First-principles data

compound, symmetry, case, observed, functional, remark, result
Al2B3GaN6, Cm, -, -, r2SCAN meta-GGA, -, theoretical minimum direct band gap 4.735 eV
tantalum platinum sulfide (TaPtS4), P2/m, -, -, PBE+D3(BJ), -, "near-Fermi-level density of states (DOS, window half-width ≈ 0.2 eV) 0.559 states/eV per atom"
Bi4GeSe8Sn, -, "2D sheet, isotropic in-plane strain of +2.4%", -, DFT (PBEsol), "doubtful: the k-mesh, or the interpolation on it, may be too coarse", work function φ 5.66 eV
SmSI-type hafnium chloronitride, -, "(0001) biaxial strain, ε = +1%", -, optB88-vdW, -, cell volume per atom 17.1 Å³/atom
ZrHf2S4Se2, P3m1, +1% biaxial strain in the (0001) plane, -, PBE+D3(BJ), -, ε_zz (z normal to the (0001) plane) -0.414 %
indium(II) sulfide (InS), Fm-3m, -, InS (Pnnm): volume 23.29 Å³/atom (diffraction), optB86b-vdW, -, cell volume per atom 22.5 Å³/atom
titanium tungsten nickel silicide (Ti2WNiSi4), Pm, -, -, DFT (PBE), -, "near-Fermi-level density of states (DOS, window half-width ≈ 0.2 eV) 0.474 states/eV per atom"
BiSbSe4Sn, -, 2D sheet, -, DFT (PBE), -, average distance from each atom to its closest neighbor 2.914 Å; thickness d from the bottommost to the topmost atom 10.51 Å; a-axis lattice constant 4.165 Å; average distance from the Se site to its first coordination shell 2.978 Å
Li2BiNbO6, R-3, -, -, vdW-DF, -, CBM effective mass 1.08 m₀
indium telluride (In7Te10), R32, "(11-20) biaxial strain, ε = -1.2%", -, HSE06@PBE, -, theoretical minimum direct band gap 1.653 eV
Cs2CuF6, Fm-3m, -1.5% biaxial strain in the (001) plane, -, DFT (PBEsol), doubtful, strain energy per atom 0.141 meV atom⁻¹
CdGeNP, P3m1, under 2 GPa pressure, -, DFT (PBE), -, theoretical band gap 0.45 eV
Th2S3-type dititanium trioxide, -, -, "a = 7.824, b = 2.85, c = 8.121 Å (powder, synchrotron X-ray diffraction, on the paper's own axes); Ti2O3 (corundum, R-3c): density 4.49 g/cm³", DFT (PBE), -, a-axis lattice constant 7.876 Å; cell parameter along the b axis 2.851 Å; c 8.192 Å; density 5.189 g/cm³; average distance from each atom to its closest neighbor 2.051 Å; smallest separation between any titanium atom and another atom 1.999 Å
magnesium cadmium zinc sulfide (MgCd2ZnS4), P3m1, -0.8% axial strain in the [11-20] direction, -, mBJ, -, direction-averaged hole mass m_h (harmonic mean) 0.798 m₀
novgorodovaite (CaCH2O3Cl), -, "(001) biaxial strain, ε = -2%", unstrained CaCH2O3Cl (C2/m): volume 11.88 Å³/atom (diffraction), DFT (PBEsol), -, cell volume per atom 11.3 Å³/atom
titanium(III) oxyfluoride (TiOF), R-3m, "+1% (0001) biaxial strain, out-of-plane dimension fixed", -, DFT (PBEsol), -, "near-Fermi-level density of states (DOS, window half-width ≈ 0.2 eV) 0.727 states/eV per atom; spin polarization ratio near the Fermi energy 95.85 %; max. atomic spin moment m_s 0.906 Bohr magnetons; strain energy per atom 2.162 meV atom⁻¹; average in-plane normal stress (+ tensile, − compressive) 4.142 GPa"
Al2BInSb4, P3m1, -, -, PET-MAD-S 1.6 (machine-learned potential), -, cell volume per atom 27.9 Å³/atom
HfAl, P-6m2, -1% uniaxial strain along [1-100], -, DFT (PBEsol), -, mean transverse normal strain 0.407 %
indium gallium nitride (InGa2N3), Imm2, -, -, r2SCAN meta-GGA, -, cell volume per atom 12.6 Å³/atom
Al2NP, P-6m2, -, -, rVV10, -, a-axis lattice constant 3.624 Å; c 7.466 Å; density 1.935 g/cm³; average distance from each atom to its closest neighbor 2.092 Å
strontium titanium tantalum oxide (Sr2TiTaO6), P4/mmm, -3% axial strain in the [100] direction, -, DFT (PBE), -, cell volume per atom 12.7 Å³/atom
platinum lead antimonide (Pt6PbSb), P4/mmm, -1.5% axial strain in the [110] direction, -, DFT (PBEsol), -, theoretical band gap 0.00 eV
lithium nitride hydride (Li4NH), I41/a, "+2% (100) biaxial strain, out-of-plane dimension fixed", -, DFT (PBEsol), -, CBM effective mass 0.47 m₀
gamma-copper monobromide, F-43m, initial structure: I-4m2, "band gap 2.91 eV (γ, 298 K, direct)", PBE0, -, theoretical minimum direct band gap 2.370 eV
hafnium titanium oxide (HfTi3O8), Cmmm, "(001) biaxial strain, ε = +0.5%", -, GFN1-xTB (tight binding), -, "strain energy per atom 0.367 meV atom⁻¹; average in-plane normal stress (+ tensile, − compressive) 1.247 GPa"
Ni-Fe compound Ni3Fe, Fm-3m, -, -, DFT (PBEsol), doubtful, "near-Fermi-level density of states (DOS, window half-width ≈ 0.2 eV) 1.003 states/eV per atom; spin polarization ratio near the Fermi energy -56.25 %"
lithium silver cobalt oxide (Li2Ag4CoO4), P42/nmc, -, -, r2SCAN meta-GGA, -, max. atomic spin moment m_s 2.690 Bohr magnetons
Fe-Pt-Pd-Ni compound FePtPd2Ni4, Pmm2, "(010) biaxial strain, ε = +0.5%", -, PET-OMat-S (machine-learned potential), -, "strain energy per atom 0.445 meV atom⁻¹; average in-plane normal stress (+ tensile, − compressive) 1.085 GPa"
InAl2GaO6, R3, "+3% biaxial strain in the (0001) plane, other dimensions held", -, DFT (PBE), -, "strain energy per atom 26.38 meV atom⁻¹; average in-plane normal stress (+ tensile, − compressive) 13.60 GPa"
orthorhombic ZnGeN2, Pna21, +1% biaxial strain in the (001) plane, unstrained ZnGeN2 (Pna21): band gap 3.2 eV, HSE06@PBE, -, theoretical minimum direct band gap 2.925 eV
Ge5Si3, P3m1, +2.4% axial strain in the [1-100] direction, -, Tersoff (force field), -, cell volume per atom 21.9 Å³/atom
GeO6SiTi, P2, -1% axial strain in the [010] direction, -, GLLB-SC, doubtful, CBM effective mass 4.27 m₀